{"compound": "ordered Mo₀.₅W₀.₅STe", "space_group": "No. 187", "system": "biaxially strained by -1.5% in the (0001) plane", "method": "PBE+D3(BJ)", "volume [Å³ per atom]": 20.0}
{"compound": "rocksalt bismuth monoselenide", "measured": "volume 26.87 Å³/atom (diffraction)", "method": "DFT-PBE", "volume [Å³ per atom]": 29.3}
{"compound": "costibite CoSbS", "space_group": "Pmn21", "system": "-1% biaxial strain in the (100) plane", "measured": "unstrained CoSbS (Pmn21): volume 17.15 Å³/atom (diffraction)", "method": "optB88-vdW", "volume [Å³ per atom]": 17.2}
{"compound": "Cu₄O₃", "space_group": "No. 141", "system": "biaxially strained by -3% in the (001) plane", "measured": "unstrained Cu4O3 (I41/amd): volume 12.09 Å³/atom (diffraction)", "method": "DFT-PBE", "volume [Å³ per atom]": 12.1}
{"compound": "GeTi₂O₆", "space_group": "No. 5", "method": "MACE-MPA-0 (machine-learned potential)", "volume [Å³ per atom]": 18.2}
{"compound": "Li3Ag2", "space_group": "P4/mmm", "method": "DFT-PBE", "volume [Å³ per atom]": 16.4}
{"compound": "BaMn₂SnO₆", "space_group": "No. 123", "system": "P = 3 GPa", "method": "SevenNet-l3i5 (machine-learned potential)", "volume [Å³ per atom]": 12.0}
{"compound": "CaPtGa", "space_group": "No. 62", "system": "uniaxial strain ε = -1% along [100]", "measured": "unstrained CaPtGa (Pnma): volume 20.14 Å³/atom (diffraction)", "method": "DFT-r2SCAN", "volume [Å³ per atom]": 19.7}
{"compound": "PtInAl", "space_group": "No. 216", "system": "biaxially strained by +1.2% in the (001) plane", "method": "DFT-PBEsol", "volume [Å³ per atom]": 19.6}
{"compound": "B₃PSb₂", "space_group": "No. 156", "system": "biaxially strained by +2% in the (0001) plane", "method": "DFT-PBEsol", "volume [Å³ per atom]": 16.3}
{"compound": "ordered GaP₀.₂₅As₀.₇₅", "space_group": "No. 156", "method": "DFT (LDA)", "volume [Å³ per atom]": 21.7}
{"compound": "Ruddlesden-Popper Ba₂ZrS₄", "system": "biaxially strained by -1% in the (001) plane", "method": "DFT (LDA)", "volume [Å³ per atom]": 26.1}
{"compound": "VRhCd₂", "space_group": "No. 225", "method": "MACE-MPA-0 (machine-learned potential)", "volume [Å³ per atom]": 17.5}
{"compound": "AgPO₃ (silver(I) metaphosphate)", "space_group": "No. 227", "measured": "AgPO3 (P21/c): volume 13.24 Å³/atom (293 K, diffraction)", "method": "DFT-r2SCAN", "volume [Å³ per atom]": 9.7}
{"compound": "anatase (titanium(IV) oxide)", "measured": "volume 11.35 Å³/atom (298 K, diffraction)", "method": "RPBE", "volume [Å³ per atom]": 12.0}
{"compound": "Sn4GeSi7", "space_group": "Cm", "system": "-2% uniaxial strain along [010]", "method": "PET-OMat-S (machine-learned potential)", "volume [Å³ per atom]": 25.2}
{"compound": "rocksalt scandium monoselenide", "measured": "volume 20.09 Å³/atom (diffraction)", "method": "PBE+D3(BJ)", "volume [Å³ per atom]": 19.7}
{"compound": "SnO₂ (tin(IV) oxide)", "space_group": "No. 180", "measured": "SnO2 (P42/mnm): volume 11.92 Å³/atom (diffraction)", "method": "SevenNet-0+D3(BJ) (machine-learned potential)", "volume [Å³ per atom]": 23.0}
{"compound": "SrCaFe2O6", "space_group": "P4/mmm", "method": "DFT-PBE", "volume [Å³ per atom]": 11.1}
{"compound": "InSn₂N", "space_group": "No. 194", "method": "WC", "volume [Å³ per atom]": 20.8}
{"compound": "MoSiC2", "space_group": "P3m1", "method": "PW91", "volume [Å³ per atom]": 11.8}
{"compound": "PbNbCSn", "space_group": "P3m1", "method": "rev-vdW-DF2", "volume [Å³ per atom]": 21.9}
{"compound": "Ti₅Ge₃", "space_group": "No. 193", "system": "uniaxial strain ε = -2% along [1-100]", "measured": "unstrained Ti5Ge3 (P63/mcm): volume 16.06 Å³/atom (diffraction)", "method": "PET-OMAD-S (machine-learned potential)", "volume [Å³ per atom]": 15.5}
{"compound": "Sr₂TiRuO₆", "space_group": "No. 123", "system": "biaxially strained by +2.4% in the (100) plane", "method": "DFT-r2SCAN", "volume [Å³ per atom]": 12.5}